Calculated properties

Q: What does GGA-PBEsol give for WMoN$_2$ [P$\bar{3}$m1]?
A: The cell volume per atom is 9.9 A^3/atom.

Task: estimate the WC result for GeHgSTe [P4/mmm].
Answer: electronic DOS in a window of about ±0.2 eV centered on the Fermi energy 0.254 states/eV per atom and average band velocity magnitude at E$_F$ 7.100 10⁵ m/s

Task: estimate the PBE+D3(BJ) result for Ga$_2$TeSe [P$\bar{3}$m1] (+1% biaxial strain in the (0001) plane).
Answer: strain-induced change in total energy 1.407 meV per atom and average in-plane stress (tensile positive) 0.915 GPa

Q: What does GGA-PBEsol give for GaAlN2 [Pmc21] (remark: without LO-TO splitting)?
A: The highest optical phonon frequency at Γ is 711 cm^-1.

Q: What does GGA-PBEsol give for CaFCl [P4/nmm] (on the lattice of SrFCl)?
A: The lowest optical-branch frequency at the BZ center (negative for an imaginary mode) is 74.18 cm^-1.

Q: What does GGA-PBEsol give for GaBP$_2$ [R3m] (remark: without LO-TO splitting)?
A: The highest optical phonon frequency at Γ is 722 cm^-1.

Task: estimate the PET-MAD-S 1.6 (machine-learned potential) result for Cs$_2$CuBiF$_6$ [P4/mmm].
Answer: cell volume per atom 19.3 A^3/atom

Task: estimate the PET-MAD-S 1.6 (machine-learned potential) result for KTlAl$_2$H$_8$ [Cmmm] (remark: without LO-TO splitting).
Answer: highest optical phonon frequency at Γ 1825 cm^-1

Task: estimate the PBE+D3(BJ) result for NbMoS4 [P-6m2] (+0.75% uniaxial strain along [11-20]).
Answer: electronic DOS in a window of about ±0.2 eV centered on the Fermi energy 0.433 states/eV per atom, strain-induced change in total energy 0.484 meV per atom and stress along the uniaxial loading direction (positive for tension) 1.345 GPa

Q: What does SevenNet-l3i5 (machine-learned potential) give for Cs$_3$HoBr$_6$ [Fm$\bar{3}$m]?
A: The cell volume per atom is 47.7 A^3/atom.

Task: estimate the GGA-PBEsol result for Zn5STe4 [R3m] (+2.4% biaxial strain in the (0001) plane).
Answer: relative change in the (0001) interplanar spacing -1.463 %

Task: estimate the HSE06@PBE result for Mg2ZnO3 [P-3m1] (+3% uniaxial strain along [0001]).
Answer: calculated lowest direct band-gap energy E$_{dir}$ 4.536 eV

Q: What does BLYP give for V3AlC2 [P63/mmc] (on the lattice of Mo3AlC2)?
A: The electronic DOS in a window of about ±0.4 eV centered on the Fermi energy is 0.712 states/eV per atom.

Measurements on unstrained SiC (6H, P63mc) find an electron mass of 0.69 m_e.
Task: estimate the optB88-vdW result for 24R-SiC (+3% biaxial strain in the (0001) plane).
Answer: effective mass of electrons 0.42 mₑ

Q: What does GGA-PBEsol give for Sr$_2$NbTiO$_6$ [P4/mmm] (at 2 GPa)?
A: The electronic DOS in a window of about ±0.2 eV centered on the Fermi energy is 0.186 states/eV per atom.

Q: What does GGA-PBE give for Ti3Pt2NiGe3 [I-4m2]?
A: The cell volume per atom is 17.0 A^3/atom.

Task: estimate the GGA-PBEsol result for MnFeNi [Imm2] (remark: doubtful).
Answer: average band velocity magnitude at E$_F$ 2.168 10⁵ m/s

Q: What does GGA-PBE give for Nd$_3$CoB$_4$ [Immm]?
A: The lattice parameter along the a axis is 4.175 Å, the lattice parameter b is 4.792 Å and the length of lattice vector c is 13.43 Å.

Task: estimate the PET-OMAD-S (machine-learned potential) result for VTiGe2 [Cmmm].
Answer: cell volume per atom 14.7 A^3/atom

Task: estimate the SevenNet-l3i5 (machine-learned potential) result for NaBiF2Br2 [P4mm] (+2% biaxial strain in the (001) plane).
Answer: cell volume per atom 20.0 A^3/atom

Task: estimate the PET-OMat-S (machine-learned potential) result for RhAuPb4 [I422].
Answer: lowest optical-branch frequency at the BZ center (negative for an imaginary mode) 33.42 cm^-1

Q: What does GGA-PBE give for tetragonal PbTiO3 [P4mm] (-1.5% uniaxial strain along [100])?
A: The strain-induced change in total energy is 1.187 meV per atom and the stress along the uniaxial loading direction (positive for tension) is -1.761 GPa.

Q: What does rev-vdW-DF2 give for PbSiCSn [R3m] (on the lattice of GeSiCSn)?
A: The mean nearest-neighbour distance is 2.226 Å and the mean first-shell distance at the Pb site is 2.754 Å.

Task: estimate the GGA-PBE result for alpha-Si$_3$N$_4$ (-3% biaxial strain in the (0001) plane, other dimensions held).
Answer: mean nearest-neighbour distance 1.710 Å, min. N–1NN distance 1.702 Å and longest N–neighbour distance in the first coordination sphere 1.733 Å

Task: estimate the PBE+D3(BJ) result for WSTe [P63mc].
Answer: crystallographic density D$_x$ 9.318 g cm⁻³, mean nearest-neighbour distance 2.523 Å, lattice parameter along the a axis 3.319 Å, length of lattice vector c 12.83 Å and ⟨d$_{NN}$⟩ (W site, 6-fold coordination) 2.572 Å

Q: What does GGA-PBE give for ScAlO$_3$ [Cm] (remark: doubtful)?
A: The orientationally averaged effective hole mass (harmonic average) is 2.638 mₑ.

Q: What does GGA-PBEsol give for HfZrO$_4$ [Pc] (+2% biaxial strain in the (010) plane)?
A: The longest Hf–neighbour distance in the first coordination sphere is 2.234 Å and the relative change in the (010) interplanar spacing is -1.373 %.

Task: estimate the HSEsol result for Al$_4$AsN$_3$ [P$\bar{4}$3m] (remark: doubtful: the step to a band edge, which was taken from another method's bands, may not hold here).
Answer: calculated VBM–CBM gap 0.00 eV

Q: What does LDA give for MgCu2SiSe4 [Pmn21] (-1.5% uniaxial strain along [100])?
A: The effective mass of electrons is 0.11 mₑ.

Measurements on unstrained PtCuAsS2 (Cmc21) find a volume of 17.45 Å³/atom (diffraction).
Task: estimate the GGA-PBEsol result for PtCuAsS$_2$ [Cmc2$_1$] (+1.2% uniaxial strain along [010]).
Answer: cell volume per atom 17.2 A^3/atom

Task: estimate the r²SCAN result for TiRu3Al6 [Amm2] (at 20 GPa).
Answer: cell volume per atom 12.8 A^3/atom

Task: estimate the GGA-PBEsol result for KMgP [P4/nmm] (-1.5% biaxial strain in the (110) plane) (remark: without LO-TO splitting).
Answer: highest optical phonon frequency at Γ 346 cm^-1